According to r2SCAN meta-GGA, Mg3CuO4 (space group Pm-3m) (+1% biaxial strain in the (001) plane) has a mean atomic volume of 9.3 A^3/atom. According to PET-OMat-S (machine-learned potential), Ni2InBiO6 (space group R3, rhombohedral) has a mean atomic volume of 12.1 A^3/atom. At the MACE-MPA-0 (machine-learned potential) level, Cd2STe (space group P3m1, trigonal) shows a mean atomic volume of 31.5 A^3/atom. According to r2SCAN meta-GGA, Al3GaAs4 (space group P-43m) (-1.5% biaxial strain in the (111) plane) has a mean atomic volume of 22.4 A^3/atom. At the r²SCAN+D3(BJ)-ATM level, AlScGa4N6 (space group Cm, monoclinic) (uniaxially strained by -1.2% along [001]) shows a mean atomic volume of 11.6 A^3/atom. According to PET-OMat-S (machine-learned potential), tungsten (W) (+1% biaxial strain parallel to (001)) has a mean atomic volume of 16.4 A^3/atom. When unstrained W (Im-3m) is measured, the volume is 15.85 Å³/atom (298 K, diffraction). At the PET-OMat-S (machine-learned potential) level, rock-salt InN (space group Fm-3m) shows a mean atomic volume of 13.1 A^3/atom. As measured, InN (P63mc) has a volume of 15.39 Å³/atom (diffraction). At the PET-OMat-S+D3(BJ) (machine-learned potential) level, W4S7Se (space group P3m1, trigonal) (uniaxially strained by +1.6% along [1-100]) shows a mean atomic volume of 18.1 A^3/atom. At the DFT (PBEsol) level, AlInPSb (space group P3m1, trigonal) shows a mean atomic volume of 26.9 A^3/atom. According to PET-MAD-S 1.6 (machine-learned potential), Zr3HfO8 (space group P-4m2, tetragonal) (uniaxially strained by -2% along [110]) has a mean atomic volume of 11.1 A^3/atom. At the PBE+D3 level, SnCs2BrI5 (space group I4mm, tetragonal) (+1.2% biaxial strain parallel to (001)) shows a mean atomic volume of 45.9 A^3/atom. According to PBE+U, Zn2SeTe (space group P3m1, trigonal) (+3% biaxial strain parallel to (0001)) has a mean atomic volume of 27.4 A^3/atom.